trigonal H$_{2}$Mn$_{2}$O$_{3}$ in P$\bar{3}$m1, No. 164, same cell size and shape as H$_{2}$Zn$_{2}$O$_{3}$
functional: rev-vdW-DF2
mean nearest-neighbour distance: 1.484 Å
average nearest-neighbor distance at the 6-coordinate Mn site: 2.169 Å

monoclinic Ag$_{2}$HgSnSe$_{3}$Te in Cm, No. 8
functional: MACE-MPA-0+D3(BJ) (machine-learned potential)
heat of formation: -0.18 eV/atom

monoclinic Be$_{3}$SeTe$_{2}$ in Cc, No. 9
functional: r²SCAN
m$_{h}$* (harmonic average over directions): 0.358 m0

orthorhombic Ta$_{2}$Nb$_{3}$Hg in Cmmm, No. 65
functional: HSE06
calculated E$_{g}$: 0.00 eV

monoclinic FePd$_{8}$Cu$_{2}$ in C2/m, No. 12, -2% (001) biaxial strain
functional: GGA-PBEsol
total magnetic moment per atom: 0.44 μB/atom

trigonal ScTiGeN in P$\bar{3}$m1, No. 164
functional: HSE06
electronic DOS in a window of about ±0.2 eV centered on the Fermi energy: 0.404 states/eV per atom
isotropic shear modulus μ (Hill approximation): 94.90 GPa
VRH Young's modulus: 234.9 GPa
elastic stiffness coefficient c$_{11}$: 255.9 GPa
elastic stiffness coefficient c$_{12}$: 85.67 GPa
elastic stiffness coefficient c$_{13}$: 89.65 GPa

C₆H₁₂AgN₂O₈ in P1̄, #2, biaxially strained by -1.2% in the (001) plane
functional: rVV10
V/N: 9.2 Å^3/atom

monoclinic Mo$_{2}$S$_{3}$ in P2$_{1}$/m, No. 11, +0.75% (001) biaxial strain
functional: mBEEF
remark: doubtful: the average over energy may be far from the value at the Fermi level itself, and can even change the other way
electronic DOS in a window of about ±0.2 eV centered on the Fermi energy: 0.400 states/eV per atom

rhombohedral NaBrF$_{2}$ in R$\bar{3}$m, No. 166
functional: HSE06
calculated E$_{g}$^dir: 3.334 eV
median optical excitation energy: 10.93 eV

orthorhombic CeAuOS in Cmme, No. 67, [010]–[001] shear strain: +3.6%
functional: r²SCAN
calculated E$_{g}$: 0.00 eV

tetragonal Zr$_{3}$W$_{2}$ in I4/mmm, No. 139
functional: HSE06
electronic DOS in a window of about ±0.2 eV centered on the Fermi energy: 0.891 states/eV per atom

orthorhombic KTe in Pbam, No. 55, same cell size and shape as RbTe
functional: B3LYP
calculated E$_{g}$^dir: 1.952 eV

CsVCl6 in F-43m
functional: rev-vdW-DF2
calculated E$_{g}$^dir: 1.022 eV

half-Heusler TbNiBi
functional: PBEsol+SOC
total magnetic moment per atom: 1.97 μB/atom

orthorhombic YTaO$_{4}$ in Cmc2$_{1}$, No. 36
functional: SevenNet-l3i5 (machine-learned potential)
isotropic shear modulus μ (Hill approximation): 63.50 GPa
VRH Young's modulus: 158.7 GPa
Poisson's ratio ν$_{H}$ in the Hill approximation: 0.249
polycrystalline P-wave velocity: 5.297 km s⁻¹
aggregate shear-wave velocity V$_{S}$: 3.062 km s⁻¹
Θ$_{D}$ (elastic): 423.5 K
measured: YTaO4 (P2/c): Young's modulus = 182 GPa (film, nanoindentation)

orthorhombic WCu in Pmma, No. 51
functional: vdW-DF3-opt1
electronic DOS in a window of about ±0.2 eV centered on the Fermi energy: 0.601 states/eV per atom
Fermi velocity averaged over the Fermi surface: 4.674 10⁵ m/s